Simulation summary

formula  symmetry  system  method  remark  ionization energy [eV]  measured
3R-MoTe2  R3m  2D form, number of layers: 1  LDA  -  4.40  MoTe2 (P63/mmc): ionisation energy = 4.9 eV ((0001) face, photoemission)
2H-SiC  -  (10-10) slab, H-terminated 8.0 Å slab  GGA-PBE  -  5.01  -
2H β-GaSe  -  2D form, 2L  HSE06@PBE  -  5.90  GaSe (P-6m2): ionisation energy = 5.4 eV (ultraviolet photoemission in ultrahigh vacuum)
orthorhombic Bi2Se3  Pnma  (100) surface, 5.8 Å film  PBE+D3(BJ)  -  5.50  -
rhombohedral GaAlO3  R3c  (11-20) slab, thickness t = 7.3 Å  RPBE  -  6.86  -
monoclinic LiAsSe2  Cc  (010) slab, thickness t = 13.5 Å  GGA-PBEsol  -  5.22  -
rock salt BaO  -  (001) slab, thickness t = 11.0 Å  HSE06@PBE  -  4.23  BaO (Fm-3m): ionisation energy = 5 eV (photoemission threshold)
monoclinic ordered Na0.5Li0.5VO3  C2/c  (001) slab, thickness t = 8.0 Å  GGA-PBEsol  -  7.45  -
ZnO  P42/mnm  (100) surface, 11.1 Å film  HSE06@PBE  -  7.22  ZnO (P63mc): ionisation energy = 7.82 eV (photoemission threshold)
rhombohedral AlBN2  R3m  (11-20) slab, thickness t = 8.6 Å  GGA-PBEsol  -  5.11  -
wurtzite Si0.5Ge0.5  -  (11-20) slab, H-terminated 11.9 Å slab  GGA-PBE  -  4.51  -
trigonal ordered Cd0.5Hg0.5S0.5Se0.5  P3m1  (11-20) slab, thickness t = 6.5 Å  GGA-PBE  -  5.79  -
rhombohedral ScInO3  R3c  (11-20) slab, thickness t = 8.1 Å  vdW-DF  -  6.56  -
trigonal MgZn5O6  P31m  (10-10) slab, thickness t = 9.7 Å  GGA-PBEsol  -  6.30  -
half-Heusler ScNiSb  F-43m  (110) slab, thickness t = 14.9 Å  GGA-PBEsol  -  3.92  -
alpha-MoO3  -  2D form, number of layers: 1  r²SCAN  -  8.86  MoO3 (Pnma): ionisation energy = 9.5 eV
Sn3GeS8  P2/m  sheet, 2 layers  PBE+D3(BJ)  -  6.58  -
TlGaSe2  I4/mcm  (100) surface, 11.7 Å film  LDA  -  5.67  -
CdHgTe2  -  (11-20) film, about 9 Å thick ({110} on the underlying cubic axes), with Se for the outermost Te  GGA-PBE  -  5.30  -
monoclinic SnGe2N4  P21/m  (010) slab, thickness t = 6.4 Å  SCAN  -  6.24  -
rock-salt CdS  Fm-3m  (110) surface, 13.3 Å film  HSE  -  5.49  CdS (phase not stated): ionisation energy = 6.7 eV (single crystal, (110) face, 1x1 surface)
rhombohedral ordered In0.5Ga0.5S0.5Se0.5  R3m  2D form, number of layers: 1  PBE+D3(BJ)  doubtful  6.38  -
NbNO  I41md  (110) surface, 9.7 Å film  GGA-PBE  -  6.29  -
rock salt BaTe  -  (110) slab, thickness t = 10.0 Å  PBE+D3  -  3.49  BaTe (cubic, Fm-3m): ionisation energy = 4.8 eV (298 K, photoelectric threshold)